Na2Ca2Ta3O10 (I4/mmm): calculated and measured properties

Volume. Calculations give 13.03 Å³/atom with r²SCAN and 12.92 Å³/atom with r2SCAN+rVV10. Measurements give 12.73 Å³/atom (diffraction).